DFT results

PET-OMat-S (machine-learned potential) run on intermetallic Sc5Ni in No. 12 finished: VRH shear modulus G = 28.53 GPa, Young's modulus E in the Hill approximation = 73.18 GPa, Poisson's ratio from the Hill-averaged bulk and shear moduli = 0.282, polycrystalline P-wave velocity = 5.106 km/s, speed of sound (shear waves, polycrystal) = 2.812 km/s, Debye temperature from elastic wave velocities = 334.3 K
MACE-MPA-0 (machine-learned potential) run on intermetallic Cr8Ru in No. 139 finished: VRH shear modulus G = 114.2 GPa, Young's modulus E in the Hill approximation = 287.6 GPa, C11 = 376.1 GPa, C12 = 113.5 GPa, C13 = 105.9 GPa, C33 = 391.1 GPa
PET-OMat-S (machine-learned potential) run on strontium platinum iodide Sr2PtI in No. 11 finished: VRH shear modulus G = 13.91 GPa, Young's modulus E in the Hill approximation = 35.77 GPa, Poisson's ratio from the Hill-averaged bulk and shear moduli = 0.286, polycrystalline P-wave velocity = 2.744 km/s, speed of sound (shear waves, polycrystal) = 1.502 km/s, Debye temperature from elastic wave velocities = 154.7 K
PET-OMAD-S (machine-learned potential) run on In8AsP3Sb4 in No. 5 finished: VRH shear modulus G = 23.19 GPa, Young's modulus E in the Hill approximation = 60.26 GPa, Poisson's ratio from the Hill-averaged bulk and shear moduli = 0.299, Vickers hardness (empirical model) = 3.502 GPa, polycrystalline P-wave velocity = 3.853 km/s, speed of sound (shear waves, polycrystal) = 2.062 km/s
PET-OMat-S (machine-learned potential) run on Ni3GeS4 in Pc finished: VRH shear modulus G = 20.78 GPa, Young's modulus E in the Hill approximation = 56.34 GPa, ω_max(Γ) of the simulation cell = 363.6 cm⁻¹, ΔE vs. I-42m order = 20.73 meV/atom, Poisson's ratio from the Hill-averaged bulk and shear moduli = 0.356, polycrystalline P-wave velocity = 4.480 km/s
PET-OMat-S (machine-learned potential) run on VNi5As in P4/mmm finished: VRH shear modulus G = 67.93 GPa, Young's modulus E in the Hill approximation = 179.7 GPa, C11 = 230.4 GPa, C12 = 135.4 GPa, C13 = 139.4 GPa, C33 = 229.2 GPa
PBEsol run on ScSiO in No. 166 finished: VRH shear modulus G = 71.76 GPa, Young's modulus E in the Hill approximation = 180.3 GPa, C11 = 221.8 GPa, C12 = 90.48 GPa, C13 = 74.22 GPa, C33 = 193.7 GPa
PBEsol run on intermetallic Cu7Ag in No. 225, on the lattice of Pd7Ag (remark: doubtful) finished: VRH shear modulus G = 27.84 GPa, Young's modulus E in the Hill approximation = 69.22 GPa, C44 = 38.62 GPa, Poisson's ratio from the Hill-averaged bulk and shear moduli = 0.243, polycrystalline P-wave velocity = 3.251 km/s, speed of sound (shear waves, polycrystal) = 1.893 km/s
PET-OMat-S (machine-learned potential) run on intermetallic Sc4Ir3Pd in No. 65 finished: VRH shear modulus G = 56.52 GPa, Young's modulus E in the Hill approximation = 149.8 GPa, Poisson's ratio from the Hill-averaged bulk and shear moduli = 0.325, polycrystalline P-wave velocity = 4.571 km/s, speed of sound (shear waves, polycrystal) = 2.328 km/s, Debye temperature from elastic wave velocities = 301.0 K
PET-OMat-S (machine-learned potential) run on intermetallic Nb4W5 in No. 12 finished: VRH shear modulus G = 73.57 GPa, Young's modulus E in the Hill approximation = 199.7 GPa, Poisson's ratio from the Hill-averaged bulk and shear moduli = 0.357, polycrystalline P-wave velocity = 4.861 km/s, speed of sound (shear waves, polycrystal) = 2.293 km/s, Debye temperature from elastic wave velocities = 298.6 K
PBEsol run on magnesium aluminum oxide Mg3Al2O6 in No. 160 finished: VRH shear modulus G = 54.27 GPa, Young's modulus E in the Hill approximation = 146.1 GPa, C11 = 237.3 GPa, C12 = 147.6 GPa, C13 = 94.84 GPa
MACE-MPA-0 (machine-learned potential) run on Cr4AlN3 in P63/mmc finished: VRH shear modulus G = 84.48 GPa, Young's modulus E in the Hill approximation = 214.0 GPa, C11 = 248.1 GPa, C12 = 82.13 GPa, C13 = 111.4 GPa, C33 = 275.6 GPa
MACE-MPA-0 (machine-learned potential) run on intermetallic CdCeCu2 in No. 194 finished: VRH shear modulus G = 27.17 GPa, Young's modulus E in the Hill approximation = 71.16 GPa, C11 = 97.94 GPa, C12 = 46.53 GPa, C13 = 42.28 GPa, C33 = 102.4 GPa
BLYP+D3(BJ) run on Mg3SSeTe in No. 44 finished: VRH shear modulus G = 14.31 GPa, Young's modulus E in the Hill approximation = 39.08 GPa, Poisson's ratio from the Hill-averaged bulk and shear moduli = 0.366, polycrystalline P-wave velocity = 4.560 km/s, speed of sound (shear waves, polycrystal) = 2.097 km/s
SevenNet-0 (machine-learned potential) run on intermetallic ZrMn3Pd12 in No. 123 finished: VRH shear modulus G = 39.68 GPa, Young's modulus E in the Hill approximation = 107.4 GPa, C11 = 157.2 GPa, C12 = 109.0 GPa, C13 = 107.0 GPa, C33 = 143.2 GPa
PET-OMat-S (machine-learned potential) run on rubidium magnesium tin silicide Rb4Mg2SnSi in No. 38, on the lattice of Cs4Mg2SnSi finished: VRH shear modulus G = 4.05 GPa, Young's modulus E in the Hill approximation = 10.27 GPa, Poisson's ratio from the Hill-averaged bulk and shear moduli = 0.268, polycrystalline P-wave velocity = 2.292 km/s, speed of sound (shear waves, polycrystal) = 1.290 km/s, Debye temperature from elastic wave velocities = 119.4 K
PET-OMat-S (machine-learned potential) run on Nb5Pb in Cmmm finished: VRH shear modulus G = 54.41 GPa, Young's modulus E in the Hill approximation = 145.8 GPa, Poisson's ratio from the Hill-averaged bulk and shear moduli = 0.340, polycrystalline P-wave velocity = 4.811 km/s, speed of sound (shear waves, polycrystal) = 2.369 km/s, Debye temperature from elastic wave velocities = 295.9 K
MACE-MPA-0 (machine-learned potential) run on intermetallic Fe4Pt3Pd in No. 47 finished: VRH shear modulus G = 83.10 GPa, Young's modulus E in the Hill approximation = 218.4 GPa, Poisson's ratio from the Hill-averaged bulk and shear moduli = 0.314, polycrystalline P-wave velocity = 4.769 km/s, speed of sound (shear waves, polycrystal) = 2.482 km/s, Debye temperature from elastic wave velocities = 342.4 K
PET-OMAD-S (machine-learned potential) run on yttrium iridium germanide Y4Ir7Ge6 in No. 229 finished: VRH shear modulus G = 94.96 GPa, Young's modulus E in the Hill approximation = 239.7 GPa, C11 = 279.5 GPa, C12 = 111.7 GPa, C44 = 103.2 GPa, Poisson's ratio from the Hill-averaged bulk and shear moduli = 0.262
MACE-MPA-0 (machine-learned potential) run on Li2CsAsI6 in R-3 finished: VRH shear modulus G = 3.80 GPa, Young's modulus E in the Hill approximation = 9.84 GPa, C11 = 22.05 GPa, C12 = 6.73 GPa, C13 = 3.87 GPa, C33 = 8.26 GPa
EAM (force field) run on Ni3AgCu2Al2 in Pmmm finished: VRH shear modulus G = 27.46 GPa, Young's modulus E in the Hill approximation = 75.27 GPa, Poisson's ratio from the Hill-averaged bulk and shear moduli = 0.371, polycrystalline P-wave velocity = 4.354 km/s, speed of sound (shear waves, polycrystal) = 1.974 km/s, Debye temperature from elastic wave velocities = 276.9 K
SevenNet-l3i5 (machine-learned potential) run on intermetallic Mn2Pt5Co in No. 156 finished: VRH shear modulus G = 30.76 GPa, Young's modulus E in the Hill approximation = 84.63 GPa, C11 = 169.5 GPa, C12 = 114.6 GPa, C13 = 79.35 GPa, C33 = 147.9 GPa
r2SCAN run on Li3BiO4 in I-43m, on the lattice of Li3NbO4 finished: VRH shear modulus G = 63.08 GPa, Young's modulus E in the Hill approximation = 163.9 GPa, C11 = 196.1 GPa, C12 = 105.7 GPa, C44 = 78.84 GPa
PET-OMat-S (machine-learned potential) run on HfAlGe in Cmcm finished: VRH shear modulus G = 60.01 GPa, Young's modulus E in the Hill approximation = 151.9 GPa, Poisson's ratio from the Hill-averaged bulk and shear moduli = 0.266, polycrystalline P-wave velocity = 4.695 km/s, speed of sound (shear waves, polycrystal) = 2.653 km/s, Debye temperature from elastic wave velocities = 334.9 K
PET-OMat-S (machine-learned potential) run on intermetallic NbV4Co in No. 216 finished: VRH shear modulus G = 49.69 GPa, Young's modulus E in the Hill approximation = 135.6 GPa, C11 = 222.9 GPa, C12 = 138.9 GPa, C44 = 55.57 GPa, Poisson's ratio from the Hill-averaged bulk and shear moduli = 0.365
PET-OMat-S (machine-learned potential) run on intermetallic YAu in No. 63 finished: VRH shear modulus G = 18.17 GPa, Young's modulus E in the Hill approximation = 50.69 GPa, Poisson's ratio from the Hill-averaged bulk and shear moduli = 0.395, polycrystalline P-wave velocity = 3.252 km/s, speed of sound (shear waves, polycrystal) = 1.357 km/s, Debye temperature from elastic wave velocities = 158.3 K
SevenNet-l3i5 (machine-learned potential) run on intermetallic TiRhCo2 in No. 123 finished: VRH shear modulus G = 54.85 GPa, Young's modulus E in the Hill approximation = 149.5 GPa, C11 = 252.6 GPa, C12 = 196.1 GPa, C13 = 143.7 GPa, C33 = 201.5 GPa
MACE-MPA-0 (machine-learned potential) run on cesium lanthanum oxide CsLaO2 in No. 166 finished: VRH shear modulus G = 30.76 GPa, Young's modulus E in the Hill approximation = 78.57 GPa, C11 = 136.6 GPa, C12 = 48.43 GPa, C13 = 22.06 GPa, C33 = 89.59 GPa
PET-OMat-S (machine-learned potential) run on rock-salt BaO in Fm-3m finished: VRH shear modulus G = 37.26 GPa, Young's modulus E in the Hill approximation = 94.47 GPa, C11 = 120.2 GPa, C12 = 41.52 GPa, C44 = 35.94 GPa, Poisson's ratio from the Hill-averaged bulk and shear moduli = 0.268 [expt.: shear modulus = 36 GPa (298 K), C11 = 125.7 GPa (single crystal, 293 K, ultrasonic), C12 = 50 GPa (experimental value quoted from Madelung's handbook), C44 = 34 GPa (single crystal, single-crystal ultrasonics), Poisson's ratio = 0.287 (rock salt, 296 K, adiabatic, Hill average of single-crystal constants, ultrasonic pulse)]
GFN1-xTB (tight binding) run on intermetallic CoRu8 in No. 139 finished: VRH shear modulus G = 138.3 GPa, Young's modulus E in the Hill approximation = 342.2 GPa, C11 = 415.1 GPa, C12 = 78.38 GPa, C13 = 156.2 GPa, C33 = 342.7 GPa
SevenNet-0 (machine-learned potential) run on zinc-blende manganese mononitride finished: VRH shear modulus G = 13.71 GPa, Young's modulus E in the Hill approximation = 40.06 GPa, C11 = 207.6 GPa, C12 = 151.9 GPa, C44 = 8.17 GPa, Poisson's ratio from the Hill-averaged bulk and shear moduli = 0.461
SevenNet-l3i5 (machine-learned potential) run on intermetallic Ti6IrNi in No. 200 finished: VRH shear modulus G = 38.43 GPa, Young's modulus E in the Hill approximation = 106.4 GPa, C11 = 209.0 GPa, C12 = 124.6 GPa, C44 = 36.10 GPa, Poisson's ratio from the Hill-averaged bulk and shear moduli = 0.384